Simulation summary

[PBEsol] Y3CdAlS7 in P6_3, (0001) in-plane biaxial strain of -0.75%: out-of-plane strain ε_⊥ for the (0001) orientation = 0.729 %
[LDA] SnGeO2 in P4/nmm, +0.75% biaxial strain in the (001) plane: calculated smallest direct gap = 1.870 eV
[PBE+U] Mn2VP2O9 in I4cm: volume = 14.4 Å3/atom
[bond-order (force field)] ZB gallium(III) arsenide, +3% equibiaxial strain in (001), other strain components zero (remark: without LO-TO splitting): highest phonon wavenumber at q = 0 (without LO–TO splitting) = 286 cm⁻¹ [measured: unstrained GaAs (F-43m): highest zone-centre phonon 269 cm⁻¹ (far-infrared ellipsometry)]
[PBEsol] CrMnTe2 in Pmma, relaxed from Pmma (remark: without LO-TO splitting): highest phonon wavenumber at q = 0 (without LO–TO splitting) = 238 cm⁻¹
[PET-OMAD-S (machine-learned potential)] Cs2S (caesium sulfide) in Pnma: volume = 38.3 Å3/atom [measured: volume 39.93 Å³/atom (diffraction)]
[MACE-MPA-0 (machine-learned potential)] Sc2Ge2O7 in Fd-3m, +1.6% biaxial strain in the (111) plane: energy difference ΔE with respect to the unstrained lattice = 5.358 meV per atom, direction-averaged in-plane stress σ_ip (positive for tension) = 5.054 GPa
[PBEsol] TiRuCoNi in F-43m: volume = 12.5 Å3/atom
[WC] Hf3WO8 in Pmmm, (001) in-plane biaxial strain of +3%: calculated bandgap = 0.00 eV
[PET-MAD-S 1.6 (machine-learned potential)] ZrTiSiGe in Pm: lowest zone-centre optic mode frequency (negative when imaginary) = 120.7 cm⁻¹
[LDA] SnCd2SeTe2 in P-3m1: volume = 25.9 Å3/atom
[PET-MAD-S 1.6 (machine-learned potential)] PdSi (palladium monosilicide) in P2_13 (remark: without LO-TO splitting): highest phonon wavenumber at q = 0 (without LO–TO splitting) = 270 cm⁻¹
[PBE] Fe3Si (triiron silicide) in Pm-3n: spin polarisation near the Fermi level = -11.08 %, largest atomic spin magnetic moment = 2.184 Bohr magnetons [measured: Fe3Si (Fm-3m): ordered moment 2.2 μB (for Fe)]
[PBE+D3(BJ)] ZnTe (zinc telluride) in F-43m, (001) in-plane biaxial strain of +2.4%: lowest zone-centre optic mode frequency (negative when imaginary) = 189.0 cm⁻¹
[PBEsol] WCo2Ni2Si7 in R3m: volume = 13.1 Å3/atom
[revPBE] GaAlNAs in R3m: DOS within ~0.2 eV of E_F = 0.150 states/eV per atom
[r2SCAN] YTaO4 (yttrium tantalate) in P-4m2: orientationally averaged effective hole mass (harmonic average) = 1.345 m_0
[r²SCAN+D3(BJ)] In2SeS in P2_1/m: calculated bandgap = 1.03 eV
[RPBE] ScGa in Pm-3m: stiffness matrix element C44 = 60.44 GPa, Poisson's ratio (Voigt–Reuss–Hill average) = 0.313
[PBE+U] Sr2NiMoO6 in Fm-3m: calculated bandgap = 1.78 eV [measured: Sr2NiMoO6 (I4/m): band gap 2.1 eV (nanostructure, optical absorption)]
[LDA] InGa3Se2S2 in P3m1, (10-10) in-plane biaxial strain of +3.6%: calculated smallest direct gap = 0.535 eV
[PBE] Fe3NiP2 in Pmc21: volume = 11.0 Å3/atom
[PET-OMat-S (machine-learned potential)] zinc-blende magnesium selenide: volume = 27.0 Å3/atom
[EAM (force field)] L12 AuCu3 in Pm-3m, on the lattice of PdCu3: Voigt–Reuss–Hill shear modulus = 32.61 GPa, Hill-averaged Young's modulus = 88.61 GPa, stiffness matrix element C11 = 121.8 GPa, stiffness matrix element C12 = 95.53 GPa, stiffness matrix element C44 = 58.97 GPa, Poisson's ratio (Voigt–Reuss–Hill average) = 0.358 [measured: unstrained AuCu3 (Pm-3m): C12 138.3 GPa (single crystal), C44 66.3 GPa (single crystal); unstrained AuCu3 (fcc, Fm-3m): Young's modulus 114.74 GPa (polycrystal); unstrained AuCu3 (fcc, Pm-3m): C11 190.7 GPa (single crystal, ordered)]
[r2SCAN] SbVNbO6 in P-1: magnetic moment = 0.11 Bohr magnetons per atom
[PBE] SnGeO4 in Pmn2_1, +2% equibiaxial strain in (010), other strain components zero: calculated smallest direct gap = 0.228 eV
[SevenNet-0 (machine-learned potential)] Ru3Ni2 in P4/mmm (remark: without LO-TO splitting): highest phonon wavenumber at q = 0 (without LO–TO splitting) = 249 cm⁻¹
[GW (G0W0 from PBE)] SrAlGeH in P3m1: calculated bandgap = 1.21 eV
[HSE06] In4Te2SeS in P3m1, (0001) in-plane biaxial strain of -1.5%: calculated smallest direct gap = 0.822 eV
[LDA] MgZn7S8 in P3m1: volume = 19.4 Å3/atom
[PET-MAD-S 1.6 (machine-learned potential)] K2PbSnI6 in P4/mmm: volume = 48.9 Å3/atom
[Stillinger-Weber (force field)] CdS in P63mc: volume = 24.8 Å3/atom [measured: CdS (F-43m): volume 24.81 Å³/atom (diffraction)]